Computed values

CuRh [P3̄m1] / DFT (PBEsol) / calculated density 10.91 g/cm3 / mean nearest-neighbour (NN) spacing 2.569 angstrom / length of lattice vector a 2.629 angstrom / lattice parameter c 8.461 angstrom / mean bond length between the Cu site and its 12 nearest neighbours 2.599 angstrom
ordered Sr₀.₅Ca₀.₅Te [P4/mmm] / DFT (PBEsol) / calculated density 4.715 g/cm3 / mean nearest-neighbour (NN) spacing 3.230 angstrom / mean interatomic distance between strontium and its 6 nearest neighbouring atoms 3.230 angstrom / mean interatomic distance between calcium and its 6 nearest neighbouring atoms 3.230 angstrom
ZrSb [Fm3̄m] / DFT (PBEsol) / calculated density 7.328 g/cm3 / mean nearest-neighbour (NN) spacing 2.890 angstrom / length of lattice vector a 5.779 angstrom / mean bond length between the Sb site and its 6 nearest neighbours 2.890 angstrom
SrCuP [P6₃/mmc] / DFT (PBEsol) / calculated density 5.025 g/cm3 / mean nearest-neighbour (NN) spacing 2.613 angstrom / length of lattice vector a 4.058 angstrom / lattice parameter c 8.440 angstrom / mean bond length between the Sr site and its 12 nearest neighbours 3.153 angstrom [expt.: a = 4.146, c = 8.376 Å (X-ray diffraction)]
LiI (lithium iodide) [Pm3̄m] / DFT (PBEsol) / calculated density 4.021 g/cm3 / mean nearest-neighbour (NN) spacing 3.299 angstrom / length of lattice vector a 3.809 angstrom / shortest distance between lithium and a neighbouring atom 3.299 angstrom [expt.: LiI (Fm-3m): density = 4.1 g/cm³]
Sr₅CaN₂Bi₂ [I4/mmm] / DFT (PBEsol) / calculated density 5.694 g/cm3 / mean nearest-neighbour (NN) spacing 2.747 angstrom / length of lattice vector a 7.323 angstrom / lattice parameter c 10.05 angstrom / mean interatomic distance between calcium and its 2 nearest neighbouring atoms 2.433 angstrom / mean interatomic distance between strontium and its 2 nearest neighbouring atoms 2.591 angstrom
SrPbMo₂O₈ [I4̄] / DFT (PBEsol) / calculated density 5.842 g/cm3 / mean nearest-neighbour (NN) spacing 1.912 angstrom / length of lattice vector a 5.412 angstrom / lattice parameter c 11.93 angstrom / mean interatomic distance between strontium and its 8 nearest neighbouring atoms 2.583 angstrom / mean interatomic distance between lead and its 8 nearest neighbouring atoms 2.601 angstrom
TaTiC₂ [R3̄m] / DFT (PBEsol) / calculated density 10.03 g/cm3 / mean nearest-neighbour (NN) spacing 2.181 angstrom / length of lattice vector a 3.097 angstrom / lattice parameter c 15.11 angstrom / mean bond length between the Ti site and its 6 nearest neighbours 2.174 angstrom